C6H14N2O10 (P-1): calculated and measured properties

### Volume
| source | value | notes |
|---|---|---|
| r2SCAN+D3(BJ) | 8.198 Å³/atom | calculated |
| r2SCAN+D4 | 8.224 Å³/atom | calculated |
| HSE06+D3(BJ) | 8.455 Å³/atom | calculated |
| r2SCAN+rVV10 | 8.05 Å³/atom | calculated |
| rVV10 | 8.334 Å³/atom | calculated |
| lab | 8.50 Å³/atom | 93 K, diffraction |